Computed values

Formula	Symmetry	Method	Volume [Å³ per atom]	measured
ScZr2V3N3	Pmm2	r2SCAN	13	-
GeS2	P42/nmc	r2SCAN	23	GeS2 (I-42d): volume 22.88 Å³/atom (diffraction)
RbMo3O9	C2	HSE06	20	-
CsK2Mg3F9	Cmcm	r2SCAN+rVV10	14	-
Sc6Ni8Zn15	Fm-3m	r2SCAN	14	-
Sc11W5O32	P2	r2SCAN+U	12	-
Lu15Co16Ni17	F-43m	r2SCAN	14	-
Mg31Zn8RuO40	P4/mmm	r2SCAN	9	-
CsRb2Pd4Sn2	Fmm2	r2SCAN+rVV10	37	-
Y3Pd15Bi2	P4/mmm	r2SCAN	17	-
CdZnSeS	R3m	r2SCAN	24	-
RaRhAl4	Cmcm	r2SCAN	22	-